Computed values

crystal; symmetry; case; theory; remark; result; lab value
Hf₃TiSe₄Te₄; -; two-dimensional crystal; DFT-PBE; doubtful; work function Φ 4.88 eV; -
BaCo₂As₂; I4/mmm, #139; at 20 gigapascals; DFT-PBEsol; -; cell volume per atom 15.9 Å3/atom; -
cesium telluride (Cs₂Te); Pnma, #62; -; DFT-PBEsol; -; calculated minimum direct band gap 1.814 eV; band gap 3.3 eV
Co₃NiSi₄; R3, #146; [11̄00] axis strained uniaxially by -1.5%; PW91; -; electronic density of states near the Fermi level (within about 0.2 eV) 0.392 states/eV per atom; -
BaZrO3; P4mm; on the lattice of PbZrO3; DFT-r2SCAN; -; calculated bandgap energy 3.69 eV; unstrained BaZrO3 (perovskite, Pm-3m): band gap 5.0 eV (powder, optical spectroscopy)
AgSe₂NbO₇; Cmcm, #63; -; r2SCAN+D3(BJ); -; calculated minimum direct band gap 1.739 eV; band gap 3.12 eV (powder, 295 K, diffuse reflectance)
V₂Nb₄C₃; P3̄m1, #164; -; DFT-r2SCAN; -; calculated bandgap energy 0.00 eV; -
HfPtSe₂Te₂; P2/m, #10; at 4 gigapascals; PBE+D3(BJ); -; cell volume per atom 22.7 Å3/atom; -
germanium disulfide (GeS₂); -; two-dimensional crystal, uniaxially strained in-plane by +3%, normal to a shortest lattice vector; DFT-r2SCAN; -; IP 5.96 eV; -
cubic LaTiO3; Pm-3m; at 4 GPa; DFT-PBEsol; -; cell volume per atom 11.7 Å3/atom; LaTiO3 (Pm-3m) at ambient pressure: volume 12.05 Å³/atom (diffraction)
ScGaAlN₃; Imm2, #44; +2% equibiaxial strain in (001); PET-MAD-S 1.6+D3(BJ) (machine-learned potential); -; cell volume per atom 9.9 Å3/atom; -
lanthanum aluminate (LaAlO₃); Imma, #74; at 4 gigapascals; DFT-PBEsol; -; "a 5.305 Å; b-axis length 7.490 Å; c lattice constant 5.327 Å; mass density 6.713 g/cm^3; mean nearest-neighbour (NN) spacing 1.999 Å; shortest center-to-vertex distance in the Al coordination polyhedron 1.885 Å"; LaAlO3 (rhombohedral perovskite, R-3c) at ambient pressure: density 6.51 g/cm³
Ga6Al2P7As; P3m1; +0.75% biaxial strain in the (0001) plane; DFT-r2SCAN; -; "orientationally averaged effective hole mass (harmonic average) 0.336 m_0; elastic strain energy 1.438 meV/atom; direction-averaged in-plane stress σip (positive for tension) 1.532 GPa"; -
NaLiNb₂O₆; R3, #146; -; HSE06@PBE; -; calculated bandgap energy 6.02 eV; -
ZrSi₅C₆; P3m1, #156; -; PET-OMat-S (machine-learned potential); -; cell volume per atom 11.4 Å3/atom; -
Li₂TaAsO₆; R3, #146; -; DFT-PBEsol; -; calculated minimum direct band gap 3.305 eV; -
RuOS; Pmn2₁, #31; -; SevenNet-l3i5 (machine-learned potential); -; E_f -0.35 eV/atom; -
WMoSe₄; P6̄m2, #187; +1.2% equibiaxial strain in (0001); WC; -; calculated minimum direct band gap 1.189 eV; unstrained WMoSe4 (alloy, P63/mmc): smallest direct gap 1.6 eV (80 K, reflectance)
Ba₂ZrSnO₆; Fm3̄m, #225; -; DFT-PBE; -; cell volume per atom 14.9 Å3/atom; -
BiSbSe₂Te; R3m, #160; +1.2% equibiaxial strain in (0001); PBE+D3(BJ); without LO-TO splitting; ω_max(Γ) 176 cm-1; unstrained BiSbSe2Te (R3m): highest zone-centre phonon 186.6 cm⁻¹ (5 K, polarised Raman scattering)
B2 YZn; Pm3̄m, #221; (111) in-plane biaxial strain of +2%, no out-of-plane cell relaxation; DFT-PBE; -; calculated bandgap energy 0.00 eV; unstrained YZn (Pm-3m): band gap 0 eV (a metal, no gap)
Pd2Au3Bi2Si3; P2/m; -; DFT-PBEsol; -; average Bi-site bond length (10 nearest neighbors) 3.131 Å; -
Cd₄Te₃Se; P4̄3m, #215; -; DFT-HSE06; -; calculated minimum direct band gap 1.047 eV; -
ScGe₂SbSe₅; P3m1, #156; -; DFT (LDA); -; cell volume per atom 22.8 Å3/atom; -
Pb₂Hg₂SeTe₃; Cm, #8; [010] axis strained by +2.4%, remaining dimensions unchanged; HSE06@PBE; -; calculated minimum direct band gap 1.077 eV; -
CSi₇; Cm, #8; +0.75% equibiaxial strain in (001); DFT-PBE; -; electronic density of states near the Fermi level (within about 0.2 eV) 0.047 states/eV per atom; -
Fe₇Ni; P6̄m2, #187; -; r2SCAN+rVV10; doubtful: it includes the strain energy of another functional's geometry; E_f 0.42 eV/atom; -
TiWC; P3m1, #156; -; DFT-PBEsol; -; E_f -0.52 eV/atom; -
scandium niobate (ScNbO₄); Pmn2₁, #31; [001] axis strained uniaxially by -1%; PET-OMat-S (machine-learned potential); -; cell volume per atom 11.9 Å3/atom; -
TaWCo₆; P6̄m2, #187; -; rSCAN; doubtful: it includes the strain energy of another functional's geometry; E_f 0.01 eV/atom; -
boron nitride (BN); Fmm2, #42; at 3 gigapascals; DFT (LDA); -; cell volume per atom 8.1 Å3/atom; BN (F-43m) at ambient pressure: volume 5.91 Å³/atom (diffraction)
Sr2CrReO6; Fm-3m; -; SevenNet-l3i5 (machine-learned potential); -; cell volume per atom 12.5 Å3/atom; -